tetragonal V2O5 (space group P4/n, no. 85)
functional: r2SCAN+rVV10
volume per atom: 12.2 Å³ per atom
experiment: V2O5 (Pmmn): volume = 12.91 Å³/atom (diffraction)

hexagonal Sr2AlTaO6 (space group P6_3mc, no. 186)
functional: DFT-HSE06
net magnetic moment μ: 0.00 μB/atom

hexagonal BaMo3S3 (space group P6_3/m, no. 176)
functional: DFT-r2SCAN
mass per unit volume: 5.97 g/cm3
ΔE vs. competing phases: 71 meV/atom
atomization energy per atom: 5.05 eV per atom
density of states at the Fermi level: 0.31 per eV per atom

BaAgSb (space group P63/mmc), temperature: 900, bands: hse06, carriers: holes, doping: 19
functional: AMSET without the carriers' screening of phonons (r2SCAN's bands fitted to HSE06's, with spin-orbit coupling)
p-type Seebeck coefficient S (10¹⁹ cm⁻³, 900 K, AMSET): 192 μV/K
p-type PF_max (AMSET, 900 K): 9.8 μW/(cm K²)
p-type PF_max (AMSET, best axis, 900 K): 13.4 μW/(cm K²)
p-type power factor anisotropy at 900 K (AMSET, best-axis peak over worst-axis value at the same doping): 5.0
dimensionless figure of merit at 900 K, optimized over hole concentration, for an assumed phonon thermal conductivity: 0.41

Nb4V2B6C3 (space group C2/m)
functional: DFT-r2SCAN
E_form: -0.64 eV per atom

HoSc2Mn9 (space group R-3m)
functional: DFT-r2SCAN
shear modulus: 53 GPa
modulus of elasticity in tension: 123 GPa

orthorhombic La2Au3In5 (space group Cmc2_1, no. 36)
functional: DFT-r2SCAN
E_form: -0.68 eV per atom

(013)-oriented orthorhombic BaNi3P7 surface (space group Imm2, no. 44), non-spin-polarized
functional: DFT-r2SCAN
surface energy γ: 0.24 J/m^2